DFT results

Calculations on W5Se2 in I4/mmm with GFN1-xTB (tight binding) (remark: doubtful: it relaxed to a cell whose proportions differ from the given one's by over 8%) yield a lowest optical phonon at the zone centre (negative if imaginary) of 55.88 cm⁻¹.
Calculations on Li4OS5Si2 in #8 with GGA-PBEsol yield a formation energy of -1.2 eV/atom.
With OFR2, we obtain for C5Si2Ta2Ti in #156 (under an applied pressure of 15 GPa) a volume of 12 Å³/atom.
With PET-OMat-S (machine-learned potential), we obtain for Cr6IrRh in #200 a shear modulus (Hill average) of 90.10 GPa, a Young's modulus (Hill average) of 238.7 GPa, an elastic constant C11 of 392.5 GPa, an elastic constant C12 of 144.2 GPa, an elastic constant C44 of 72.53 GPa and a Poisson's ratio (Hill average) of 0.325.
Calculations on ReS10Ta4 in #8 with GGA-PBEsol yield a density of states within about 0.4 eV of the Fermi level of 0.400 states/eV per atom.
With GW (G0W0@HSE06), we obtain for AlAsHf2Ni2 in #122 (-1% uniaxial deformation along [001]) a theoretical smallest direct gap of 1.103 eV.
With GGA-PBEsol, we obtain for As4Ga4HgS in #160 ((10-10) plane strained biaxially by -2.4%) an electron effective mass of 0.04 m_e.
Calculations on Ge3SSe3Sn in #107 with r²SCAN yield a lattice constant a of 5.709 Å, a lattice constant c of 11.56 Å, a density of 5.339 g/cm³ and a mean distance to the nearest neighbour of 2.577 Å.
Measurements on AgAlS2 (I-42d) find a band gap of 3.19 eV (the energy of the direct band-edge exciton, at 300 K, by thermoreflectance spectroscopy, on a single crystal). With MS-PBEl, we obtain for chalcopyrite AgAlS2 a theoretical smallest direct gap of 2.375 eV.
Calculations on As2BaO8Ti in #12 with WC (remark: doubtful: it includes the strain energy of another functional's geometry) yield a formation energy of -2.0 eV/atom.
Calculations on Pt5SbSc in #123 (under an applied pressure of 4.5 GPa) with r²SCAN yield a change in volume of -2.185 %.
Calculations on Ba2MnO6Pb in #164 (120-degree spiral spin configuration) with GGA-PBEsol yield a magnetic moment of 0.0 μB/atom.
Calculations on C5H6N2O5 in #2 (under an applied pressure of 1 GPa) with DD-RSH-CAM yield a theoretical smallest direct gap of 5.280 eV.
With PBEsol+DMFT, we obtain for Mn6Si3Ge in R3m (at 12 GPa) a largest lasting moment of a d shell in the paramagnet of 0.808 μB, a largest instantaneous moment of a d shell of 2.055 μB and a mass enhancement of the quasiparticles of 2.045.
Calculations on Sr2AlNbO6 in P4/mmm (-1% uniaxial strain along [001]) with r²SCAN yield a volume of 12 Å³/atom.
Calculations on Ag6Ge2O7 in #4 (+1% uniaxial deformation along [001]) with HSE yield a theoretical band gap of 1.2 eV.